Calculated properties

DFT (r2SCAN) run on Hg3Al3S3IBr2 (P31m) finished: calculated band gap E_g = 1.70 eV
hybrid DFT (HSE06) run on TaNb3Mo3Al (R3) finished: calculated band gap E_g = 0.00 eV
HSE06+D3(BJ) run on BiInSb2Te6 (Cm) finished: calculated band gap E_g = 0.56 eV
DFT (PBEsol) run on Al3B2As5 (R3m), +2.4% biaxial strain in the (10-10) plane finished: calculated band gap E_g = 0.31 eV
HSE03 run on YCu4Ga2 (I4/mmm) finished: calculated band gap E_g = 0.00 eV
DD-RSH-CAM run on CaNbVO6 (Cm) finished: calculated band gap E_g = 5.26 eV
r2SCAN+D3(BJ)-ATM run on Cu2Sb (Fm-3m), on the lattice of Rh2Sb finished: calculated band gap E_g = 0.00 eV; vs experiment: unstrained Cu2Sb (P4/nmm): band gap = 0 eV (a metal, no gap)
MS1 run on CsLi2BiBr6 (R-3) finished: calculated band gap E_g = 3.68 eV
r2SCAN+SOC run on T′-phase La2CuO4 finished: calculated band gap E_g = 0.00 eV
hybrid DFT (HSE06) run on Pd3AlGa2O6 (C2/m) finished: calculated band gap E_g = 0.00 eV
TM run on WMoRh2 (Pmm2) finished: calculated band gap E_g = 0.00 eV
hybrid DFT (HSE06) run on calcite-type ZnCO3 finished: calculated band gap E_g = 5.83 eV
hybrid DFT (HSE06) run on Sc2CH2 (P-3m1), +1% biaxial strain in the (0001) plane, other dimensions held finished: calculated band gap E_g = 0.00 eV
r2SCAN+D3(BJ) run on LaOH (R-3m) finished: calculated band gap E_g = 3.41 eV
DFT (r2SCAN) run on Cs5HBr3F (Cm) finished: calculated band gap E_g = 3.51 eV
HSE12 run on ordered Hf0.5Zr1.5Ga (Fmm2) finished: calculated band gap E_g = 0.00 eV